DFT results

[rigid-ion Morse (force field)] ZnSiO3 (space group Imm2), -2% biaxial strain in the (010) plane: volume = 9 Å³ per atom [expt.: unstrained ZnSiO3 (C2/c): volume 11.05 Å³/atom (diffraction)]
[r²SCAN] hexagonal InAlAs₂ (space group No. 187): mean Fermi velocity = 3.837 10⁵ m/s